Calculated properties

We ran rev-vdW-DF2 on a sheet of CuFeI4 (P2/m) (2 layers) and found that its work function Φ is 5.53 eV.
When rock salt TaC(1 1 0) (Fm-3m) (d_slab = 15.7 Å) is calculated with PBEsol, the work function Φ is 4.17 eV. In the lab, TaC (Fm-3m) shows a work function of 4.38 eV.